DFT results

1. CuSn₃O₄ (space group #99), +3% (100) biaxial strain: rev-vdW-DF2 volume 17.4 Å³/atom
2. open-framework Si (Si24) (space group #63), under 8 GPa: DFT (PBE) volume 20.2 Å³/atom [experiment: Si (Fd-3m) at ambient pressure: volume 20.02 Å³/atom (diffraction)]
3. β-Ge3N4 (space group P63/m), -0.75% biaxial strain in the (0001) plane: DFT (PBEsol) lattice constant a 7.996 Å, lattice constant c 3.096 Å, density 5.307 g/cm³, mean distance to the nearest neighbour 1.830 Å, shortest distance from N to its first shell of neighbours 1.826 Å, longest distance from N to its first shell of neighbours 1.842 Å [experiment: unstrained Ge3N4 (hexagonal): density 5.25 g/cm³ (powder, 298 K); unstrained Ge3N4 (β, P63/m): a = 8.028, c = 3.077 Å]
4. SnSiC2 (space group P63mc), +4.5% shear strain between [1-100] and [0001]: DFT (PBE) (remark: doubtful) electron effective mass 0.32 m_e
5. MnCoB₄ (space group #25), -1.2% (001) biaxial strain: DFT (PBEsol) lattice constant a 2.775 Å, lattice constant b 4.285 Å, lattice constant c 3.757 Å, density 5.839 g/cm³, mean distance to the nearest neighbour 1.859 Å, shortest distance from Mn to its first shell of neighbours 2.028 Å
6. osbornite (TiN), sheared by +1.5% between the [001] and [110] axes: DFT (PBE) (remark: without LO-TO splitting) highest zone-center phonon 508 cm-1
7. SiO₂ (space group #9), -4.5% [100] uniaxial strain: DFT (PBEsol) electron effective mass 0.55 m_e [experiment: SiO2 (amorphous): electron mass 0.5 m_e (film, tunnelling effective mass, thermally grown thin oxide, Fowler-Nordheim tunnelling)]
8. TaWN₂ (space group #156), -2% [0001] uniaxial strain: DFT (r2SCAN) lattice constant a 3.085 Å, lattice constant c 6.049 Å, density 13.08 g/cm³, mean distance to the nearest neighbour 1.954 Å, shortest distance from Ta to its first shell of neighbours 1.961 Å, longest distance from Ta to its first shell of neighbours 2.060 Å
9. ordered Ge₀.₂₅Si₀.₇₅O₂ (space group #5): DFT (PBE) electron effective mass 0.63 m_e
10. ordered Sn₀.₅Ge₀.₅Se, 2D sheet, isotropic in-plane strain of +1.2%: rev-vdW-DF2 electron effective mass 0.23 m_e
11. wurtzite ZnS (space group #186): DFT (PBE) static dielectric constant 9.2 [experiment: ZnS (F-43m): static permittivity 8.9 (300 K, oscillator fit to infrared reflectivity)]
12. Sr2Si (space group Pnma): DFT (PBEsol) volume 32.1 Å³/atom [experiment: volume 33.35 Å³/atom (diffraction)]
13. ZrMoN₂ (space group #164), under 7.5 GPa: DFT (LDA) volume 10.4 Å³/atom
14. Ga₄N₃P (space group #156), in the unit cell of Al₄N₃P: DFT (r2SCAN) density of states within about 0.2 eV of the Fermi level 0.042 states/eV per atom
15. Nb₂SiC (space group #123), -2% (001) biaxial strain: DFT (PBE) lattice constant a 3.352 Å, lattice constant c 4.883 Å, density 6.838 g/cm³, mean distance to the nearest neighbour 2.370 Å, shortest distance from Nb to its first shell of neighbours 2.370 Å, longest distance from Nb to its first shell of neighbours 2.442 Å
16. cubic perovskite SrTiO₃, in the unit cell of BaTiO₃: MACE-MPA-0 (machine-learned potential) (remark: without LO-TO splitting) highest zone-center phonon 452 cm-1 [experiment: unstrained SrTiO3 (cubic perovskite, Pm-3m): highest zone-centre phonon 544 cm⁻¹ (single crystal, 300 K, infrared ellipsometry)]
17. Cu₆CTe (space group #187): PET-OMat-S (machine-learned potential) volume 14.4 Å³/atom
18. Mn₂NiO₃ (space group #164), -2.4% [0001] uniaxial strain: rigid-ion Morse (force field) energy relative to the unstrained cell 4.036 meV/atom, uniaxial stress, positive in tension -5.132 GPa
19. MoReS₄ (space group #12), +2% [001] uniaxial strain: PBE+D3(BJ) calculated band gap 0.00 eV
20. ordered Sn₀.₅Ge₀.₅C₃ (space group #111), under 6 GPa: GFN1-xTB (tight binding) calculated band gap 1.40 eV
21. Ga₃AlIn₂N₆ (space group #157), -1.5% [11̄00] uniaxial strain: HSE06@PBE calculated band gap 2.36 eV
22. wurtzite GaN (space group P63mc), +0.8% biaxial strain in the (11-20) plane: GFN1-xTB (tight binding) volume 13.1 Å³/atom [experiment: unstrained GaN (P63mc): volume 11.52 Å³/atom (diffraction)]
23. HfRhGe (space group #189), -2% (0001) biaxial strain: SevenNet-0 (machine-learned potential) energy relative to the unstrained cell 5.973 meV/atom, mean in-plane stress, positive in tension -2.963 GPa
24. Ba₂OsAlS₆ (space group #225): DFT (PBEsol) calculated band gap 0.00 eV
25. CaNi₂Si₂ (space group #139), under 6 GPa: DFT (LDA) lattice constant a 3.841 Å, lattice constant c 9.376 Å, density 5.130 g/cm³, mean distance to the nearest neighbour 2.381 Å, mean distance from the Ni site to its 8 nearest neighbours 2.475 Å [experiment: CaNi2Si2 (I4/mmm) at ambient pressure: a = 3.987, c = 9.672 Å (diffraction)]
26. CoRh2O4 (space group Fd-3m): DFT (PBEsol) largest spin moment on one atom 2.285 μB [experiment: ordered moment 3.11 μB (cubic spinel, for Co, 4 K, neutron powder diffraction)]
27. MnFe6Pt (space group P4/mmm), +1% uniaxial strain along [110], other dimensions held: DFT (PBEsol) magnetic moment 2.18 μB/atom
28. MnCuZnAl (space group #99), under 12 GPa: DFT (PBE) calculated band gap 0.00 eV
29. ordered Sn₀.₂₅Si₀.₇₅O₂ (space group #12): PBEsol+D3(BJ) calculated smallest direct gap 3.341 eV
30. MgLa₂GeO₆ (space group #123): DFT (PBEsol) calculated smallest direct gap 2.988 eV
31. TiPt₂S₂Se₄, 2D sheet, -1% uniaxial strain along the shortest lattice vector: DFT (r2SCAN) (remark: doubtful) electron affinity 4.95 eV
32. PbAl₂ZrO₆ (space group #155), in the unit cell of BaAl₂ZrO₆: vdW-DF-C09 hole mass (harmonic mean over directions) 1.380 m_e